Compound  Space group  System  Method  Remark  Result  expt.
aluminum monosulfide  -  sheet  DFT-PBEsol  -  calculated E_gap 2.04 eV  -
hcp copper  -  biaxially strained by -0.8% in the (0001) plane  MEAM (force field)  without LO-TO splitting  highest phonon wavenumber at q = 0 (without LO–TO splitting) 220 cm⁻¹  -
ordered Hf0.4Zr0.2Ti0.4N  Imm2  +3% equibiaxial strain in (001), other strain components zero  DFT-PBEsol  -  D(E) averaged from about 0.2 eV below to about 0.2 eV above E_F 0.388 states/eV per atom; ΔE vs. the undeformed cell 36.47 meV/atom; half-trace of the in-plane stress tensor (compression negative) 17.15 GPa  -
BiSbSeTe2  -  sheet  DFT-PBE  -  electron affinity (EA) 4.37 eV  -
Cd2PdZn  Pmm2  -  revPBE  -  average volume per atom 18.3 Å^3/atom  -
LiFeN  P63mc  +1.5% uniaxial strain along [0001]  DFT-PBE  -  lowest zone-center optical phonon frequency (negative if imaginary) 55.97 cm⁻¹  -
GaAl2As3  P3m1  -0.8% uniaxial strain along [1-100]  DFT-PBEsol  -  average lateral strain 0.202 %  -
cadmium germanium phosphide  R3m  cell parameters taken from PbGeP2  optB86b-vdW  -  calculated E_gap 0.00 eV  unstrained CdGeP2 (I-42d): band gap 1.72 eV
ZrWO5  Pm  -  PET-OMat-S (machine-learned potential)  -  modulus of rigidity (Hill average) 57.01 GPa; Hill Young's modulus E_H 144.1 GPa; ν (Hill average) 0.264; longitudinal wave velocity of the polycrystalline aggregate 5.507 km s⁻¹; speed of sound (shear waves, polycrystal) 3.121 km s⁻¹; Debye temperature from elastic constants 424.8 K  -
ordered CsAg2Cl2I0.5Br0.5  Pm  uniaxially strained by -2.4% along [001]  CHGNet 0.3.0 (machine-learned potential)  -  average volume per atom 33.5 Å^3/atom  -
AgSrZn2  P4/mmm  -  PBE+D4  -  D(E) averaged from about 0.2 eV below to about 0.2 eV above E_F 0.531 states/eV per atom; avg. Fermi velocity v_F 5.156 10⁵ m/s  -
ordered Mg0.375Zn0.625O  Cm  uniaxially strained by -1.5% along [100]  PET-OMat-S+D3(BJ) (machine-learned potential)  -  average volume per atom 12.0 Å^3/atom  -
Co2NiRuSi8  P2/m  +1% equibiaxial strain in (001), other strain components zero  SCAN  -  calculated E_gap 0.00 eV  -
BePbSTe  R3m  -  rev-vdW-DF2  -  calculated E_gap 0.00 eV  -
Cl4CuZn  P-4m2  -  PBE+D3(BJ)  -  D(E) averaged from about 0.2 eV below to about 0.2 eV above E_F 0.598 states/eV per atom; spin polarisation near the Fermi level -53.89 %; maximum site-projected spin moment 0.477 μB  -
AgF5Li4  I4/mmm  -  DFT-HSE06  -  calculated E_gap 2.30 eV  -